Relaxed structures from a DFT study of Au on Li's site in LiNbO3 (R3c)

They can include metastable forms and reference structures, such as a clean host or a free molecule. Learned potentials proposed many of the starting structures, and made any amorphous part.

A periodic cell (AuLi37Nb38O114, charge +3, atomic moments summing to 0.9 μB), relaxed in r2SCAN with forces of up to 0.11 eV/Å left:
190
Lattice="7.7065 10.3818 4.6279 12.8441 -1.4831 -4.6279 -5.1376 11.8649 -4.6279" pbc="T T T"
Au 7.73 10.372 -9.128
O 6.187 10.495 -7.821
O 8.586 11.639 -7.807
O 8.41 8.872 -7.631
Li 5.129 8.893 -6.983
Li 10.308 8.881 -6.957
Li 7.707 13.354 -6.973
Nb 10.31 5.943 -6.232
Nb 2.574 10.362 -6.231
Nb 7.72 10.364 -6.151
Nb 10.253 14.852 -6.236
O 12.165 3.055 -5.377
O 9.282 4.584 -5.359
O 6.81 5.755 -5.37
O 4.455 7.48 -5.369
O 9.596 7.487 -5.383
O 1.581 9.02 -5.351
O 6.722 9.004 -5.364
O 11.849 9.026 -5.373
O -0.89 10.217 -5.369
O 4.276 10.205 -5.4
O 9.398 10.24 -5.356
O 1.909 11.926 -5.367
O 7.007 11.922 -5.397
O 12.168 11.929 -5.378
O 4.144 13.484 -5.37
O 9.271 13.452 -5.405
O 11.946 14.649 -5.369
O 6.816 14.659 -5.374
O 9.592 16.378 -5.355
O 11.869 17.926 -5.367
O 11.963 5.771 -5.349
Li 10.29 3.036 -4.651
Li 0.056 11.833 -4.652
Li 2.569 7.414 -4.619
Li 7.715 7.405 -4.623
Li 12.858 7.426 -4.617
Li 5.132 11.873 -4.626
Li 10.289 11.882 -4.617
Li 7.706 16.324 -4.621
Li 12.814 16.308 -4.649
Nb 10.148 0.155 -4.029
Nb -2.373 13.397 -4.028
Nb 15.392 17.633 -3.963
Nb 7.741 4.463 -3.944
Nb 12.855 4.456 -3.916
Nb 0.001 8.893 -3.918
Nb 5.119 8.902 -3.917
Nb 10.29 8.888 -3.914
Nb 2.566 13.332 -3.934
Nb 7.715 13.363 -3.927
Nb 12.819 13.38 -3.946
Nb 10.277 17.808 -3.918
O 5.822 1.545 -3.061
O 10.971 1.547 -3.058
O 3.551 3.089 -3.057
O 8.699 3.087 -3.062
O 13.854 3.077 -3.062
O 6.023 4.278 -3.057
O 11.169 4.271 -3.057
O 3.253 5.999 -3.053
O 8.389 5.992 -3.056
O 6.128 7.548 -3.055
O -1.691 8.708 -3.062
O 3.448 8.728 -3.051
O 8.603 8.72 -3.061
O 13.743 8.725 -3.053
O 0.677 10.447 -3.058
O 5.818 10.446 -3.064
O 10.96 10.438 -3.054
O 16.11 10.441 -3.052
O -1.584 11.98 -3.064
O 3.558 11.992 -3.055
O 8.703 11.992 -3.067
O 13.832 11.982 -3.063
O 0.886 13.174 -3.068
O 6.036 13.168 -3.07
O 11.168 13.176 -3.061
O 16.303 13.171 -3.062
O 3.253 14.904 -3.058
O 8.395 14.899 -3.058
O 13.531 14.894 -3.063
O 0.996 16.443 -3.059
O 6.133 16.443 -3.061
O 11.278 16.441 -3.06
O 3.464 17.64 -3.056
O 8.606 17.628 -3.053
O 13.732 17.624 -3.066
O 10.966 19.36 -3.059
O 8.608 -0.157 -3.04
O 13.536 5.991 -3.045
O 0.989 7.542 -3.043
O 11.282 7.533 -3.048
O -1.86 14.879 -3.045
O 16.387 16.379 -3.037
Li 7.688 1.498 -2.288
Li 10.281 5.943 -2.325
Li 15.395 5.924 -2.325
Li 0.003 5.966 -2.322
Li 5.142 5.966 -2.316
Li 2.571 10.384 -2.32
Li 7.707 10.387 -2.317
Li 12.819 10.373 -2.313
Li 0.031 14.846 -2.291
Li 5.157 14.822 -2.321
Li 10.273 14.837 -2.321
Li 15.406 14.8 -2.286
Li 7.744 19.269 -2.324
Nb 5.182 3.04 -1.677
Nb 0.051 3.065 -1.683
Nb 17.875 7.441 -1.688
Nb 15.323 11.877 -1.674
Nb 2.593 16.277 -1.655
Nb 5.194 20.646 -1.698
Nb 10.284 2.966 -1.617
Nb 2.57 7.42 -1.602
Nb 7.702 7.429 -1.613
Nb 12.854 7.416 -1.603
Nb -0.006 11.868 -1.617
Nb 5.149 11.871 -1.616
Nb 10.272 11.865 -1.615
Nb 7.711 16.323 -1.611
Nb 12.842 16.325 -1.612
O 1.828 0.04 -0.785
O 4.148 1.573 -0.78
O 19.501 10.579 -0.825
O 17.083 11.729 -0.751
O 4.465 13.423 -0.754
O 14.726 13.41 -0.751
O 1.876 17.884 -0.767
O 1.716 20.646 -0.779
O 1.67 2.785 -0.739
O 6.801 2.789 -0.747
O 4.444 4.497 -0.734
O 9.582 4.515 -0.739
O 1.571 6.059 -0.738
O 6.702 6.061 -0.745
O 11.857 6.054 -0.74
O 4.245 7.241 -0.729
O 9.384 7.239 -0.746
O 14.539 7.23 -0.745
O 1.889 8.965 -0.737
O 7.023 8.966 -0.744
O 12.17 8.956 -0.727
O 17.296 8.965 -0.741
O 4.146 10.514 -0.741
O 9.282 10.504 -0.746
O 14.432 10.503 -0.738
O 1.681 11.699 -0.736
O 6.821 11.691 -0.747
O 11.953 11.678 -0.743
O 9.596 13.412 -0.744
O 11.854 14.95 -0.738
O 1.58 14.969 -0.747
O 6.712 14.97 -0.746
O 9.39 16.145 -0.746
O 4.243 16.162 -0.743
O 7.032 17.877 -0.749
O 4.153 19.409 -0.722
Li 2.559 4.491 0
Li 7.684 4.459 -0.016
Li 5.148 8.915 -0.04
Li 10.267 8.905 -0.049
Li 15.387 8.878 0.008
Li 12.84 13.334 -0.023
Li 2.587 13.371 -0.028
Li 7.704 13.354 -0.042
Li 5.188 17.791 0.006
Nb 5.142 5.945 0.706
Nb 10.255 5.888 0.661
Nb 2.545 10.425 0.671
Nb 7.715 10.39 0.699
Nb 12.841 10.384 0.707
Nb 5.133 14.844 0.695
Nb 10.308 14.846 0.674
O 3.461 5.744 1.58
O 5.825 7.479 1.595
O 10.976 7.466 1.566
O 3.559 9.022 1.57
O 8.705 9.018 1.563
O 13.855 9.029 1.581
O 6.035 10.211 1.568
O 11.168 10.209 1.595
O 8.393 11.933 1.569
O 6.141 13.491 1.553
O 8.597 14.684 1.555
O 5.82 16.385 1.58
Li 5.174 11.891 2.236
Li 10.262 11.863 2.234
Li 7.7 7.44 2.266

A periodic cell (AuLi37Nb38O114), relaxed in r2SCAN with forces of up to 0.10 eV/Å left:
190
Lattice="7.7065 10.3818 4.6279 12.8441 -1.4831 -4.6279 -5.1376 11.8649 -4.6279" pbc="T T T"
O 8.399 8.924 -7.613
O 6.071 10.529 -7.58
O 8.662 11.751 -7.553
Li 5.131 8.893 -6.915
Li 10.284 8.901 -6.927
Li 7.702 13.365 -6.9
Nb 10.275 5.928 -6.233
Nb 2.558 10.374 -6.22
Nb 7.706 10.385 -6.239
Nb 10.276 14.84 -6.226
O 12.194 3.041 -5.371
O 9.284 4.563 -5.36
O 6.817 5.773 -5.358
O 11.953 5.754 -5.36
O 4.453 7.472 -5.354
O 1.59 8.995 -5.354
O 11.857 9.021 -5.354
O -0.832 10.162 -5.385
O 12.153 11.925 -5.359
O 4.153 13.458 -5.358
O 6.811 14.654 -5.354
O 11.956 14.664 -5.356
O 9.58 16.372 -5.356
O 11.818 17.897 -5.37
O 9.598 7.466 -5.349
O 6.714 9.028 -5.339
O 4.232 10.205 -5.345
O 9.379 10.194 -5.341
O 1.875 11.917 -5.349
O 7.029 11.922 -5.334
O 9.292 13.483 -5.34
Li 10.29 2.954 -4.618
Li 2.577 7.41 -4.609
Li 7.71 7.425 -4.61
Li 12.841 7.412 -4.617
Li -0.003 11.861 -4.612
Li 5.143 11.859 -4.608
Li 10.269 11.861 -4.614
Li 7.708 16.309 -4.615
Li 12.847 16.318 -4.612
Nb 10.232 -0.014 -3.885
Nb 12.851 4.446 -3.921
Nb 7.707 4.452 -3.923
Nb 0.008 8.887 -3.911
Nb 5.144 8.899 -3.915
Nb 10.271 8.903 -3.917
Nb 2.572 13.343 -3.916
Nb 7.704 13.34 -3.912
Nb -2.559 13.374 -3.888
Nb 12.834 13.353 -3.92
Nb 10.27 17.799 -3.915
Nb 15.42 17.803 -3.901
O 6.031 4.288 -3.05
O 13.529 5.991 -3.051
O 13.733 8.72 -3.051
O 13.811 11.979 -3.06
O 3.265 14.881 -3.05
O 6.128 16.424 -3.053
O 8.551 -0.161 -3.037
O 5.822 1.542 -3.045
O 10.953 1.535 -3.029
O 3.569 3.085 -3.047
O 8.692 3.097 -3.034
O 13.846 3.085 -3.042
O 11.174 4.263 -3.045
O 3.259 5.987 -3.046
O 8.395 5.994 -3.046
O 0.999 7.523 -3.044
O 6.132 7.537 -3.033
O 11.27 7.534 -3.048
O -1.675 8.72 -3.047
O 3.461 8.718 -3.045
O 8.601 8.72 -3.037
O 0.683 10.43 -3.035
O 5.821 10.438 -3.036
O 10.961 10.441 -3.041
O 16.091 10.441 -3.032
O -1.563 11.997 -3.028
O 3.561 11.976 -3.044
O 8.695 11.983 -3.039
O 0.903 13.17 -3.034
O 6.026 13.172 -3.036
O 11.157 13.177 -3.047
O 16.297 13.165 -3.044
O -1.844 14.901 -3.038
O 8.39 14.889 -3.045
O 13.525 14.89 -3.042
O 1.001 16.43 -3.047
O 11.262 16.44 -3.038
O 16.406 16.42 -3.048
O 3.466 17.62 -3.044
O 8.59 17.614 -3.05
O 13.735 17.62 -3.034
O 10.955 19.338 -3.04
Li 7.696 1.493 -2.296
Li 0 5.949 -2.299
Li 5.142 5.939 -2.3
Li 10.28 5.929 -2.317
Li 15.39 5.922 -2.306
Li 2.571 10.378 -2.303
Li 7.706 10.38 -2.298
Li 12.836 10.376 -2.306
Li 0.017 14.834 -2.296
Li 5.14 14.825 -2.3
Li 10.272 14.833 -2.306
Li 15.408 14.831 -2.306
Li 7.745 19.253 -2.307
Nb 0.057 3.014 -1.66
Nb 5.219 20.653 -1.67
Nb 10.279 2.948 -1.612
Nb 5.158 2.976 -1.603
Nb 2.575 7.423 -1.602
Nb 7.712 7.412 -1.602
Nb 12.837 7.409 -1.609
Nb 17.912 7.402 -1.635
Nb -0.004 11.869 -1.601
Nb 5.134 11.865 -1.601
Nb 10.277 11.866 -1.603
Nb 15.382 11.887 -1.602
Nb 2.566 16.301 -1.603
Nb 7.711 16.307 -1.605
Nb 12.852 16.32 -1.606
O 14.394 10.491 -0.752
O 19.263 10.73 -0.843
O 1.612 20.424 -0.765
O 2.158 0.034 -0.748
O 4.192 1.639 -0.701
O 1.701 2.821 -0.715
O 6.838 2.792 -0.736
O 4.459 4.523 -0.741
O 9.59 4.504 -0.731
O 6.723 6.049 -0.729
O 11.854 6.036 -0.744
O 1.59 6.059 -0.724
O 4.252 7.241 -0.737
O 9.393 7.235 -0.734
O 14.513 7.239 -0.728
O 17.285 8.933 -0.696
O 1.881 8.959 -0.733
O 7.036 8.958 -0.723
O 12.157 8.951 -0.743
O 4.141 10.5 -0.727
O 9.28 10.501 -0.738
O 1.681 11.69 -0.725
O 6.808 11.676 -0.732
O 11.95 11.694 -0.729
O 4.441 13.404 -0.731
O 9.592 13.414 -0.737
O 14.69 13.435 -0.743
O 1.574 14.936 -0.737
O 6.71 14.949 -0.748
O 11.85 14.952 -0.726
O 4.258 16.134 -0.744
O 9.385 16.14 -0.73
O 1.894 17.813 -0.706
O 7.02 17.843 -0.726
O 4.153 19.402 -0.724
O 16.974 11.741 -0.644
Li 7.706 4.445 0.014
Li 2.588 4.471 0.02
Li 5.143 8.899 -0.001
Li 10.282 8.901 -0.019
Li 15.389 8.898 0.015
Li 7.699 13.348 -0.021
Li 2.564 13.351 0.017
Li 12.839 13.351 0.017
Li 5.139 17.787 0.02
Nb 5.135 5.922 0.702
Nb 10.263 5.888 0.68
Nb 2.555 10.401 0.701
Nb 7.715 10.377 0.715
Nb 12.866 10.378 0.695
Nb 5.128 14.844 0.697
Nb 10.302 14.833 0.697
O 11.183 10.176 1.543
O 8.433 11.971 1.503
O 6.153 13.493 1.522
O 3.459 5.761 1.583
O 11.002 7.44 1.559
O 5.805 7.473 1.559
O 3.541 9.008 1.579
O 8.721 8.997 1.559
O 13.834 9.004 1.583
O 6.011 10.205 1.563
O 8.599 14.674 1.591
O 5.826 16.375 1.58
Li 7.672 7.398 2.324
Li 10.348 11.833 2.302
Li 5.13 11.907 2.251
Au 7.769 10.625 3.907

A periodic cell (AuLi15Nb16O48, charge +4), relaxed in HSE06 with forces of up to 0.13 eV/Å left:
80
Lattice="-5.1376 -8.8986 0 -10.2753 0 0 -5.1376 -2.9662 -9.2559" pbc="T T T"
Au -5.135 -2.964 -9.017
Nb -17.777 -10.335 -8.62
Nb -12.97 -10.224 -8.616
Nb -15.478 -6.121 -8.615
Nb -10.272 -5.929 -8.522
O -9.399 -10.626 -7.757
O -14.772 -4.339 -7.757
O -6.645 -2.828 -7.754
O -12.212 -8.86 -7.651
O -9.249 -7.229 -7.659
O -11.913 -6.176 -7.664
O -6.773 -6.142 -7.659
O -9.661 -4.397 -7.657
O -11.837 -2.786 -7.657
O -14.458 -10.594 -7.642
O -17.346 -8.871 -7.638
O -14.426 -7.23 -7.636
Li -10.282 -8.856 -7.024
Li -12.795 -4.461 -7.043
Li -7.736 -4.476 -7.039
Li -15.406 -8.898 -6.816
Nb -12.839 -7.381 -6.19
Nb -7.732 -7.422 -6.191
Nb -10.253 -2.978 -6.192
Nb -5.133 -2.963 -6.063
O -16.02 -10.348 -5.355
O -13.856 -8.698 -5.356
O -8.744 -8.736 -5.357
O -13.474 -5.855 -5.354
O -10.953 -10.346 -5.304
O -16.368 -7.645 -5.345
O -11.206 -7.62 -5.301
O -8.341 -5.885 -5.309
O -11.278 -4.285 -5.312
O -6.099 -4.312 -5.293
O -8.614 -3.199 -5.348
O -13.759 -3.124 -5.292
Li -10.27 -5.927 -4.786
Li -12.919 -10.373 -4.678
Li -17.937 -10.309 -4.676
Li -15.374 -5.995 -4.678
Nb -15.407 -8.894 -3.907
Nb -10.324 -8.865 -3.909
Nb -7.702 -4.503 -3.913
Nb -12.785 -4.414 -3.913
O -6.779 -9.138 -3.058
O -9.251 -1.307 -3.053
O -11.905 -9.088 -2.983
O -14.791 -7.36 -3.049
O -9.629 -7.363 -2.999
O -11.836 -5.769 -2.998
O -6.729 -5.762 -2.974
O -9.352 -4.662 -3
O -4.185 -4.666 -3.016
O -12.189 -2.944 -2.978
O -7.075 -2.936 -3.016
O -4.144 -1.294 -3.012
Li -7.654 -7.457 -2.41
Li -12.897 -7.432 -2.404
Li -10.26 -2.9 -2.399
Li -5.131 -2.965 -2.317
Nb -10.271 -5.925 -1.732
Nb -5.034 -5.85 -1.668
Nb -7.691 -1.605 -1.667
Nb -2.682 -1.428 -1.666
O -13.628 -8.881 -0.7
O -8.34 -8.831 -0.733
O -6.042 -7.362 -0.7
O -11.264 -7.264 -0.727
O -13.758 -6.157 -0.721
O -8.627 -6.116 -0.717
O -10.934 -4.404 -0.723
O -5.747 -4.431 -0.714
O -8.732 -2.8 -0.73
O -3.569 -2.759 -0.718
O -6.107 -1.706 -0.707
O -11.155 -1.549 -0.696
Li -7.639 -4.376 -0.017
Li -2.657 -4.421 -0.015
Li -5.109 -0.084 -0.013

A periodic cell (AuLi15Nb16O48, charge +3, net moment 1 μB), relaxed in HSE06:
80
Lattice="-5.1376 -8.8986 0 -10.2753 0 0 -5.1376 -2.9662 -9.2559" pbc="T T T"
Au -5.111 -2.985 -9.078
Nb -17.799 -10.339 -8.619
Nb -12.951 -10.241 -8.613
Nb -15.429 -6.076 -8.545
Nb -10.274 -5.934 -8.524
O -9.382 -10.646 -7.774
O -6.637 -2.832 -7.788
O -14.463 -10.597 -7.651
O -9.258 -7.237 -7.66
O -11.914 -6.18 -7.662
O -6.775 -6.161 -7.667
O -9.659 -4.398 -7.662
O -11.84 -2.789 -7.663
O -17.345 -8.876 -7.64
O -12.203 -8.868 -7.647
O -14.425 -7.29 -7.637
O -14.74 -4.484 -7.591
Li -10.273 -8.884 -7.009
Li -12.795 -4.471 -6.991
Li -7.726 -4.463 -7.041
Li -15.407 -8.914 -6.83
Nb -12.833 -7.397 -6.188
Nb -7.726 -7.418 -6.197
Nb -10.268 -2.977 -6.202
Nb -5.124 -2.974 -6.108
O -16.027 -10.344 -5.357
O -8.73 -8.737 -5.358
O -8.62 -3.184 -5.359
O -10.928 -10.346 -5.334
O -13.847 -8.712 -5.343
O -16.364 -7.637 -5.344
O -11.2 -7.624 -5.307
O -13.469 -5.878 -5.342
O -8.352 -5.883 -5.327
O -11.283 -4.283 -5.326
O -6.127 -4.291 -5.316
O -13.759 -3.129 -5.299
Li -12.885 -10.371 -4.676
Li -17.942 -10.326 -4.666
Li -15.39 -5.967 -4.661
Li -10.28 -5.929 -4.735
Nb -15.404 -8.893 -3.901
Nb -10.299 -8.862 -3.904
Nb -7.718 -4.482 -3.934
Nb -12.811 -4.419 -3.906
O -11.9 -9.103 -3.003
O -6.774 -9.125 -3.049
O -14.791 -7.359 -3.039
O -9.63 -7.365 -3.007
O -11.845 -5.768 -3.003
O -6.72 -5.733 -3.031
O -9.362 -4.66 -3.013
O -4.198 -4.652 -3.041
O -12.192 -2.939 -2.99
O -7.078 -2.926 -3.029
O -9.262 -1.309 -3.041
O -4.133 -1.301 -3.016
Li -12.892 -7.44 -2.393
Li -7.644 -7.422 -2.383
Li -10.278 -2.9 -2.353
Li -5.129 -2.964 -2.328
Nb -10.288 -5.89 -1.696
Nb -7.68 -1.599 -1.662
Nb -2.659 -1.439 -1.652
Nb -5.079 -5.857 -1.645
O -6.182 -7.187 -0.777
O -13.584 -8.884 -0.733
O -8.343 -8.84 -0.731
O -11.277 -7.261 -0.733
O -13.778 -6.149 -0.714
O -8.664 -6.111 -0.698
O -10.923 -4.397 -0.722
O -5.748 -4.378 -0.734
O -8.714 -2.804 -0.712
O -3.557 -2.762 -0.711
O -6.092 -1.692 -0.711
O -11.151 -1.596 -0.722
Li -7.639 -4.395 -0.013
Li -2.629 -4.413 -0.013
Li -5.111 -0.068 -0.015

A periodic cell (AuLi15Nb16O48, charge +2), relaxed in HSE06 with forces of up to 0.24 eV/Å left:
80
Lattice="-5.1376 -8.8986 0 -10.2753 0 0 -5.1376 -2.9662 -9.2559" pbc="T T T"
Au -5.189 -2.992 -9.142
Nb -17.833 -10.36 -8.616
Nb -15.457 -6.086 -8.621
Nb -12.942 -10.37 -8.452
Nb -10.283 -5.917 -8.532
O -9.429 -10.639 -7.832
O -14.829 -4.345 -7.793
O -17.359 -8.862 -7.662
O -12.231 -8.839 -7.667
O -9.253 -7.227 -7.673
O -11.919 -6.156 -7.674
O -6.772 -6.135 -7.673
O -9.672 -4.388 -7.655
O -14.584 -10.544 -7.649
O -14.433 -7.233 -7.645
O -11.883 -2.796 -7.641
O -6.95 -2.713 -7.376
Li -10.277 -8.876 -7.041
Li -12.849 -4.454 -6.987
Li -15.438 -8.887 -6.858
Li -7.773 -4.479 -6.932
Nb -12.835 -7.406 -6.211
Nb -7.713 -7.401 -6.221
Nb -10.286 -2.964 -6.197
Nb -5.173 -2.972 -6.151
O -13.844 -8.714 -5.356
O -8.711 -8.734 -5.38
O -16.355 -7.636 -5.357
O -13.485 -5.881 -5.368
O -13.796 -3.169 -5.352
O -16.056 -10.341 -5.333
O -10.878 -10.324 -5.339
O -11.19 -7.603 -5.337
O -8.338 -5.878 -5.343
O -11.302 -4.283 -5.334
O -6.111 -4.316 -5.307
O -8.681 -3.194 -5.305
Li -17.97 -10.368 -4.674
Li -12.849 -10.376 -4.675
Li -15.39 -5.974 -4.657
Li -10.271 -5.899 -4.693
Nb -10.269 -8.847 -3.956
Nb -15.413 -8.905 -3.902
Nb -12.805 -4.454 -3.912
Nb -7.692 -4.474 -3.906
O -11.866 -9.132 -3.107
O -7.031 -2.94 -3.067
O -6.777 -9.114 -3.039
O -14.775 -7.377 -3.047
O -9.614 -7.35 -3.016
O -11.839 -5.766 -3.028
O -6.724 -5.773 -2.998
O -4.205 -4.684 -3.029
O -9.343 -4.646 -3.019
O -12.22 -2.936 -3.022
O -9.247 -1.3 -3.031
O -4.124 -1.293 -3.036
Li -12.835 -7.465 -2.391
Li -10.274 -2.906 -2.383
Li -7.645 -7.432 -2.304
Li -5.131 -2.977 -2.338
Nb -10.197 -5.928 -1.661
Nb -2.692 -1.455 -1.659
Nb -5.075 -5.886 -1.649
Nb -7.647 -1.54 -1.649
O -13.168 -8.82 -0.849
O -6.004 -1.766 -0.755
O -11.198 -1.618 -0.77
O -8.346 -8.858 -0.68
O -6.12 -7.333 -0.747
O -11.207 -7.189 -0.676
O -13.765 -6.155 -0.735
O -8.623 -6.124 -0.713
O -5.757 -4.454 -0.705
O -10.921 -4.372 -0.75
O -8.7 -2.765 -0.711
O -3.549 -2.8 -0.726
Li -7.647 -4.441 -0.006
Li -2.627 -4.442 -0.019
Li -5.144 -0.062 -0.013

A periodic cell (AuLi15Nb16O48, charge +1, net moment 1 μB), relaxed in HSE06 with forces of up to 0.19 eV/Å left:
80
Lattice="-5.1376 -8.8986 0 -10.2753 0 0 -5.1376 -2.9662 -9.2559" pbc="T T T"
Nb -17.906 -10.355 -8.561
Nb -15.426 -6.033 -8.573
Nb -12.911 -10.373 -8.489
Nb -10.277 -5.922 -8.537
O -14.551 -10.559 -7.657
O -9.363 -10.59 -7.723
O -12.216 -8.85 -7.662
O -17.33 -8.848 -7.662
O -9.259 -7.232 -7.67
O -11.914 -6.155 -7.671
O -6.769 -6.137 -7.667
O -14.806 -4.403 -7.707
O -9.659 -4.395 -7.658
O -14.425 -7.259 -7.648
O -11.871 -2.791 -7.639
O -6.881 -2.741 -7.454
Li -10.266 -8.889 -7.004
Li -12.855 -4.459 -6.978
Li -15.423 -8.895 -6.889
Li -7.749 -4.471 -6.94
Nb -12.833 -7.419 -6.217
Nb -7.702 -7.404 -6.225
Nb -10.287 -2.961 -6.211
Nb -5.158 -2.971 -6.187
O -8.696 -8.725 -5.366
O -13.485 -5.897 -5.365
O -8.338 -5.875 -5.354
O -13.788 -3.185 -5.356
O -16.053 -10.341 -5.336
O -10.875 -10.328 -5.347
O -13.838 -8.724 -5.348
O -16.348 -7.627 -5.347
O -11.191 -7.611 -5.342
O -11.29 -4.287 -5.341
O -6.123 -4.293 -5.323
O -8.668 -3.177 -5.326
Li -17.98 -10.386 -4.67
Li -12.826 -10.377 -4.675
Li -15.402 -5.947 -4.661
Li -10.268 -5.912 -4.669
Nb -15.412 -8.901 -3.899
Nb -10.261 -8.863 -3.941
Nb -12.822 -4.459 -3.926
Nb -7.71 -4.458 -3.916
O -11.876 -9.128 -3.097
O -12.232 -2.936 -3.057
O -7.042 -2.926 -3.06
O -6.77 -9.11 -3.026
O -14.776 -7.379 -3.031
O -9.618 -7.363 -3.02
O -11.85 -5.768 -3.029
O -6.717 -5.753 -3.035
O -4.214 -4.674 -3.043
O -9.346 -4.643 -3.031
O -9.262 -1.301 -3.016
O -4.127 -1.309 -3.044
Li -12.833 -7.458 -2.363
Li -10.301 -2.933 -2.359
Li -7.662 -7.405 -2.311
Li -5.133 -2.968 -2.349
Nb -10.242 -5.926 -1.62
Nb -5.101 -5.873 -1.645
Nb -7.646 -1.538 -1.644
Nb -2.667 -1.476 -1.649
O -13.199 -8.819 -0.819
O -6.214 -7.204 -0.777
O -11.231 -1.766 -0.81
O -8.345 -8.873 -0.685
O -11.228 -7.198 -0.677
O -13.788 -6.145 -0.716
O -8.649 -6.117 -0.698
O -10.91 -4.393 -0.724
O -5.767 -4.414 -0.722
O -8.683 -2.769 -0.699
O -3.568 -2.811 -0.732
O -6.012 -1.739 -0.746
Au -5.169 -8.913 -0.049
Li -7.661 -4.458 -0.004
Li -2.597 -4.439 -0.02
Li -5.153 -0.028 -0.014

A periodic cell (AuLi15Nb16O48), relaxed in HSE06 with forces of up to 0.15 eV/Å left:
80
Lattice="-5.1376 -8.8986 0 -10.2753 0 0 -5.1376 -2.9662 -9.2559" pbc="T T T"
Li -12.82 -7.436 -9.253
Li -17.957 -7.387 -9.249
Li -10.288 -2.964 -9.246
Nb -17.967 -10.367 -8.501
Nb -12.847 -10.381 -8.499
Nb -15.391 -5.948 -8.499
Nb -10.264 -5.929 -8.516
O -11.905 -6.15 -7.651
O -14.492 -10.585 -7.644
O -9.293 -10.569 -7.587
O -12.197 -8.862 -7.627
O -17.318 -8.85 -7.638
O -14.404 -7.274 -7.64
O -9.265 -7.242 -7.647
O -6.764 -6.15 -7.634
O -14.764 -4.466 -7.579
O -9.631 -4.406 -7.647
O -11.838 -2.795 -7.628
O -6.75 -2.776 -7.575
Li -15.402 -8.903 -6.932
Li -10.259 -8.904 -6.935
Li -12.833 -4.452 -6.937
Li -7.698 -4.453 -6.93
Nb -12.839 -7.42 -6.212
Nb -7.69 -7.414 -6.212
Nb -10.271 -2.957 -6.214
Nb -5.13 -2.967 -6.224
O -16.034 -10.338 -5.339
O -10.888 -10.338 -5.338
O -13.842 -8.724 -5.333
O -8.694 -8.725 -5.339
O -16.34 -7.628 -5.327
O -11.199 -7.623 -5.325
O -13.473 -5.901 -5.339
O -8.336 -5.889 -5.335
O -11.268 -4.283 -5.332
O -6.14 -4.269 -5.335
O -13.775 -3.19 -5.332
O -8.641 -3.171 -5.328
Li -17.965 -10.388 -4.655
Li -12.83 -10.372 -4.646
Li -15.413 -5.926 -4.646
Li -10.259 -5.93 -4.613
Nb -15.402 -8.895 -3.896
Nb -10.266 -8.888 -3.922
Nb -12.821 -4.455 -3.923
Nb -7.705 -4.451 -3.918
O -11.892 -9.129 -3.062
O -6.795 -9.117 -3.069
O -14.756 -7.358 -3.051
O -6.69 -5.742 -3.055
O -12.22 -2.93 -3.061
O -9.255 -1.331 -3.056
O -9.624 -7.387 -3.023
O -11.845 -5.764 -3.021
O -9.331 -4.659 -3.026
O -4.205 -4.648 -3.026
O -7.043 -2.926 -3.019
O -4.142 -1.33 -3.018
Li -12.796 -7.448 -2.331
Li -7.698 -7.363 -2.32
Li -10.305 -2.997 -2.316
Li -5.126 -2.965 -2.326
Nb -10.268 -5.937 -1.57
Nb -5.092 -5.85 -1.624
Nb -7.654 -1.545 -1.62
Nb -2.641 -1.484 -1.629
O -13.252 -8.818 -0.759
O -11.285 -1.935 -0.757
Au -15.437 -8.915 -0.709
O -8.335 -8.873 -0.694
O -11.241 -7.24 -0.679
O -6.271 -7.056 -0.749
O -13.783 -6.128 -0.683
O -8.655 -6.13 -0.675
O -10.905 -4.449 -0.677
O -5.758 -4.37 -0.724
O -8.684 -2.792 -0.69
O -3.597 -2.797 -0.721
O -6.045 -1.707 -0.71

A periodic cell (AuLi15Nb16O48, charge +2, net moment 2 μB), relaxed in HSE06 with forces of up to 0.34 eV/Å left:
80
Lattice="-5.1376 -8.8986 0 -10.2753 0 0 -5.1376 -2.9662 -9.2559" pbc="T T T"
Au -5.137 -2.963 -9.178
Nb -17.858 -10.335 -8.569
Nb -12.934 -10.299 -8.566
Nb -15.436 -6.055 -8.566
Nb -10.273 -5.928 -8.533
O -14.497 -10.572 -7.654
O -9.333 -10.582 -7.688
O -17.315 -8.851 -7.651
O -12.211 -8.86 -7.662
O -9.256 -7.233 -7.666
O -11.914 -6.167 -7.669
O -6.77 -6.144 -7.664
O -14.768 -4.422 -7.684
O -9.656 -4.396 -7.666
O -11.843 -2.787 -7.659
O -6.721 -2.793 -7.678
O -14.424 -7.27 -7.648
Li -10.268 -8.881 -6.995
Li -12.825 -4.461 -6.988
Li -7.729 -4.459 -6.985
Li -15.408 -8.901 -6.858
Nb -12.834 -7.407 -6.206
Nb -7.714 -7.409 -6.207
Nb -10.276 -2.973 -6.206
Nb -5.136 -2.965 -6.142
O -8.712 -8.728 -5.361
O -13.481 -5.885 -5.359
O -8.634 -3.178 -5.356
O -16.039 -10.346 -5.348
O -10.917 -10.338 -5.341
O -13.844 -8.717 -5.348
O -16.356 -7.629 -5.341
O -11.199 -7.62 -5.33
O -8.345 -5.878 -5.339
O -11.279 -4.289 -5.336
O -6.128 -4.288 -5.333
O -13.769 -3.165 -5.334
Li -17.962 -10.363 -4.664
Li -12.859 -10.372 -4.665
Li -15.401 -5.953 -4.664
Li -10.271 -5.928 -4.689
Nb -15.41 -8.895 -3.9
Nb -10.283 -8.872 -3.921
Nb -7.719 -4.467 -3.921
Nb -12.816 -4.449 -3.921
O -11.891 -9.114 -3.044
O -6.773 -9.122 -3.037
O -14.783 -7.371 -3.033
O -9.626 -7.368 -3.019
O -11.847 -5.772 -3.016
O -6.717 -5.74 -3.033
O -9.354 -4.654 -3.024
O -4.208 -4.664 -3.045
O -12.219 -2.942 -3.038
O -7.068 -2.92 -3.045
O -9.269 -1.307 -3.029
O -4.137 -1.312 -3.04
Li -12.868 -7.46 -2.352
Li -10.301 -2.923 -2.356
Li -7.65 -7.42 -2.349
Li -5.139 -2.96 -2.342
Nb -10.271 -5.928 -1.655
Nb -5.083 -5.857 -1.649
Nb -7.676 -1.566 -1.65
Nb -2.656 -1.468 -1.649
O -13.439 -8.84 -0.781
O -6.171 -7.219 -0.781
O -11.216 -1.734 -0.775
O -8.344 -8.86 -0.717
O -11.264 -7.242 -0.717
O -13.782 -6.136 -0.708
O -8.648 -6.13 -0.71
O -10.914 -4.417 -0.718
O -5.766 -4.399 -0.729
O -8.702 -2.793 -0.712
O -3.584 -2.791 -0.732
O -6.069 -1.706 -0.726
Li -7.656 -4.431 -0.01
Li -2.614 -4.419 -0.016
Li -5.137 -0.048 -0.019
